First-principles data

Formula, Space group, Case, experiment, Method, Remark, Result
triclinic CF₅NS₂, P1̄, at 3 GPa, CF5NS2 (P-1) at ambient pressure: volume = 15.72 Å³/atom (diffraction), r²SCAN+D3(BJ), -, atomic volume 12.4 Å³ per atom
rhombohedral Y₂Hf₂Ni₃, R3̄m, -, -, SevenNet-0 (machine-learned potential), without LO-TO splitting, highest optical phonon frequency at Γ 182 cm-1
tetragonal Ba₂Mo₂NO₅, P4/mmm, -, -, MACE-MPA-0 (machine-learned potential), -, B0 128 GPa
cubic PbSrBiSbO₆, F4̄3m, -, -, MS2, -, direction-averaged hole mass mh (harmonic mean) 0.611 m0
tetragonal FeCo₂Ni, I4̄m2, -, -, HSE06, doubtful: it includes the strain energy of another functional's geometry, formation energy -0.10 eV/atom
monoclinic C₆Cl₄O₂, P2₁/c, at 4.5 GPa, "C6Cl4O2 (P21/c) at ambient pressure: highest zone-centre phonon = 1690 cm⁻¹ (powder, FTIR absorption)", SevenNet-l3i5+D3(BJ) (machine-learned potential), without LO-TO splitting, highest optical phonon frequency at Γ 1719 cm-1
orthorhombic Ru₃Co₅, Cmmm, -, -, PET-OMat-S (machine-learned potential), -, frequency of the lowest Γ-point optical mode (negative values denote imaginary frequencies) 138.4 cm-1
orthorhombic BaPbTi₂O₆, Amm2, +1.6% uniaxial strain along [010], -, HSE03, -, "calculated direct gap Eg,dir 3.660 eV"
orthorhombic In₂B₂As₃Sb, Fmm2, -, -, WC, -, density of states N(E) averaged over approximately EF ± 0.2 eV 0.086 states/eV per atom
orthorhombic ZrTaMo₂S₈, Pmm2, "+2% biaxial strain in the (010) plane, other dimensions held", -, GFN1-xTB (tight binding), doubtful: it relaxed to a cell whose proportions differ from the given one's by over 8%, density of states N(E) averaged over approximately EF ± 0.4 eV 0.625 states/eV per atom; energy relative to the unstrained structure 8.018 meV/atom; ⟨σ∥⟩ (tension positive) 3.333 GPa
Au4Li3, Immm, -, -, PBEsol, -, formation energy -0.46 eV/atom
tetragonal ordered Ga₀.₅Al₀.₅Se, I4/mcm, +1.5% biaxial strain in the (001) plane, -, PET-MAD-S 1.6 (machine-learned potential), -, atomic volume 24.6 Å³ per atom
monoclinic C₄H₇BrINS₂, Cc, -3% uniaxial strain along [100], -, HSE06+D3, -, maximum distance from S to its first-shell neighbors 1.809 angstrom
orthorhombic SrSn₃Ti₄O₁₂, Amm2, at 12 GPa, -, GW (G0W0 from r²SCAN), -, "calculated direct gap Eg,dir 2.357 eV"
monoclinic Rh₄NiPtAl₆, C2/m, -, -, PBEsol, without LO-TO splitting, highest optical phonon frequency at Γ 357 cm-1
trigonal Eu₂H₃Cl, P3̄m1, +2.4% biaxial strain in the (0001) plane, -, PBEsol, -, maximum site-projected spin moment 6.666 μ_B; energy relative to the unstrained structure 5.761 meV/atom; ⟨σ∥⟩ (tension positive) 2.517 GPa
orthorhombic Cs₂AuBi, Cmcm, -, -, DD-r²SCANH, -, calculated energy gap 1.63 eV
cubic Ba₂UCrO₆, Fm3̄m, -, -, M06-SX, doubtful, total magnetic moment per atom 0.20 μ_B/atom
monoclinic C₅H₅NO₃S, P2₁/c, at 6 GPa, -, HSE06+D3, -, CBM effective mass 1.51 m0
cubic neon (Ne), Im3̄m, +1% biaxial strain in the (001) plane, -, r²SCAN+D3(BJ), doubtful: two programs disagree under rVV10, atomic volume 17.6 Å³ per atom
elpasolite Cs₂KVF₆, -, -, -, LDA (VWN), -, total magnetic moment per atom 0.20 μ_B/atom
orthorhombic Co₂Ni₂Cu₃, Imm2, at 8 GPa, -, HSE06, -, density of states N(E) averaged over approximately EF ± 0.2 eV 0.329 states/eV per atom; near-EF spin polarization -32.63 %; maximum site-projected spin moment 2.197 μ_B
monoclinic MnAu₈Cu₂, C2/m, -, -, r2SCAN, -, unit-cell parameter a 14.33 angstrom; b 4.075 angstrom; length of lattice vector c 6.466 angstrom; D_calc 16.27 g/cc; mean NN distance 2.733 angstrom; angle between the a and c axes of the conventional cell 108.1 degrees
NiBr2, Pa-3, -, -, PBEsol, not the ground state; doubtful, density of states N(E) averaged over approximately EF ± 0.4 eV 0.847 states/eV per atom; Voigt–Reuss–Hill shear modulus 19.81 GPa; polycrystalline Young's modulus (Hill) 54.63 GPa; elastic stiffness constant C11 99.41 GPa; elastic stiffness constant C12 63.15 GPa; elastic stiffness constant C44 21.01 GPa
trigonal Sc₂N₃, P3̄m1, -, -, LDA, doubtful: it relaxed to a cell whose proportions differ from the given one's by over 8%, density of states N(E) averaged over approximately EF ± 0.2 eV 0.878 states/eV per atom
monoclinic Ti₂Ta₂Nb₂C₃, C2/m, -, -, PBEsol, -, atomic volume 13.4 Å³ per atom
monoclinic MoZrW₂C₄, P2/m, -, -, r2SCAN, -, density of states N(E) averaged over approximately EF ± 0.2 eV 0.445 states/eV per atom; Voigt–Reuss–Hill shear modulus 195.3 GPa; polycrystalline Young's modulus (Hill) 489.4 GPa; Poisson's ratio (Voigt–Reuss–Hill average) 0.253; polycrystalline longitudinal elastic wave velocity vl 7.179 km s⁻¹; transverse wave speed cT in a polycrystalline solid 4.127 km s⁻¹
tetragonal CrCu₂, I4/mmm, -, -, PBEsol, not the ground state; doubtful, frequency of the lowest Γ-point optical mode (negative values denote imaginary frequencies) 143.4 cm-1
orthorhombic CdAg₃, Cmcm, -, -, LDA, -, density of states N(E) averaged over approximately EF ± 0.2 eV 0.233 states/eV per atom
trigonal SrZrWO₆, P312, -, -, PET-OMat-S (machine-learned potential), -, frequency of the lowest Γ-point optical mode (negative values denote imaginary frequencies) 71.96 cm-1
monoclinic Ca₅MnSe₆, C2/m, -, -, PBEsol, doubtful, direction-averaged hole mass mh (harmonic mean) 1.101 m0
orthorhombic Sr₂Mn₄PbSi₃, Amm2, -, -, PBEsol+DMFT, -, calculated energy gap 0.00 eV